Simulation summary

At the rigid-ion Morse (force field) level, Ca4ZnO5 (No. 79) (biaxially strained by +1% in the (001) plane) shows an average volume per atom of 13.0 Å3/atom.

At the r2SCAN+rVV10 level, CoGe4 (P3121) shows an average volume per atom of 16.0 Å3/atom.

According to DFT (r2SCAN), HfZr2Pt4As4 (No. 6) has an average volume per atom of 18.2 Å3/atom.

According to DFT (r2SCAN), SrRhO3 (No. 194) has an average volume per atom of 13.1 Å3/atom.

At the DFT (r2SCAN) level, A15 Nb3Pt (No. 223) shows an average volume per atom of 17.3 Å3/atom. When Nb3Pt (Pm-3n) is measured, the volume is 17.13 Å³/atom (diffraction).

According to DFT (r2SCAN), Mg2Zr2Pt3 (R-3m) has an average volume per atom of 19.1 Å3/atom.

At the PET-OMat-S (machine-learned potential) level, Mo2Co3Al (No. 123) shows an average volume per atom of 12.5 Å3/atom.

According to HSE06+D3, C7H6N2 (P21) (at 0.5 GPa) has an average volume per atom of 9.2 Å3/atom. Experiment gives C7H6N2 (P21) at ambient pressure a volume of 9.55 Å³/atom (110 K, diffraction).

At the r2SCAN+rVV10 level, GeAs4STe6 (No. 164) shows an average volume per atom of 26.8 Å3/atom.

At the DFT (r2SCAN) level, HfTiSiGe (P21/m) (+0.8% biaxial strain in the (001) plane) shows an average volume per atom of 16.6 Å3/atom.

At the DFT (LDA) level, Na2FeH4 (No. 139) shows an average volume per atom of 8.8 Å3/atom.

According to PET-MAD-S 1.6 (machine-learned potential), Y5HfZn6 (No. 71) has an average volume per atom of 21.7 Å3/atom.

According to MS-B86bl, Ta6SiC2 (No. 174) has an average volume per atom of 14.1 Å3/atom.

According to DFT (r2SCAN), ZnTaNi2 (No. 123) has an average volume per atom of 12.8 Å3/atom.

At the rVV10 level, C6H18Cr2N12 (R-3) (-0.8% uniaxial strain along [1-100]) shows an average volume per atom of 10.1 Å3/atom.

At the PET-OMAD-S (machine-learned potential) level, LaInCdTeSe2 (Pm) shows an average volume per atom of 31.3 Å3/atom.